hafnium zirconium selenide (Hf3ZrSe8), 2D form, uniaxial strain εxx = +3%, x ∥ shortest lattice vector | DFT (PBEsol) | electron affinity χ 5.12 eV
TiCo2Al (P4/mmm), -1.5% uniaxial strain along [001] | DFT (LDA) | near-Fermi-level density of states (DOS, window half-width ≈ 0.2 eV) 0.811 states/eV per atom | mean carrier speed at the Fermi energy 2.645 10⁵ m/s | spin polarization near EF 0.23 % | largest atomic spin magnetic moment 0.149 Bohr magnetons | energy relative to the unstrained structure 1.780 meV atom⁻¹ | applied uniaxial stress (σ > 0 for tension) -3.126 GPa [observed: unstrained TiCo2Al (Fm-3m): ordered moment 0.35 μB (for Co)]
SnSi3O8 (Cmmm) | DFT (PBE) (remark: doubtful: it includes the strain energy of another functional's geometry) | formation enthalpy -2.20 eV atom⁻¹
Sn3MoS2Se6 (P3m1) | DFT (PBEsol) | near-Fermi-level density of states (DOS, window half-width ≈ 0.4 eV) 0.406 states/eV per atom
GeBiSbTe4 (R-3m), uniaxial strain ε = +1% along [1-100] | rVV10 | a-axis lattice constant 4.432 Å | lattice parameter c 82.98 Å | mass density 6.495 g/cm3 | mean distance to the closest neighbouring atom 3.074 Å | distance from tellurium to the closest atom in its first coordination shell 3.060 Å | maximum first-shell bond length around tellurium 3.322 Å
tungsten chromium nitride (WCr3N4) (P-6m2), biaxially strained by -2.4% in the (11-20) plane | DFT (PBEsol) (remark: doubtful) | calculated Eg 0.00 eV
Hf-Ni-Cu compound Hf2NiCu (Amm2), +1.6% (010) biaxial strain, out-of-plane dimension fixed | DFT (PBE) | mean carrier speed at the Fermi energy 2.101 10⁵ m/s
indium gallium aluminum oxide (In2GaAlO6) (P-6m2), uniaxial strain ∥ [0001]: +2.25%, transverse dimensions constant | DFT (PBE) | calculated min. direct gap 2.015 eV
TiSnSi2O8 (Immm) | DFT (PBEsol) (remark: doubtful) | electron effective mass m* 1.92 mₑ
TiSiN2O (Cc) | SevenNet-l3i5 (machine-learned potential) | B0 116 GPa
Cd4Te3Se (P-43m) | DFT (r2SCAN) | calculated min. direct gap 1.014 eV
manganese gallium copper nitride (Mn6GaCuN2) (Fm-3m) | PET-OMat-S (machine-learned potential) | formation enthalpy -0.26 eV atom⁻¹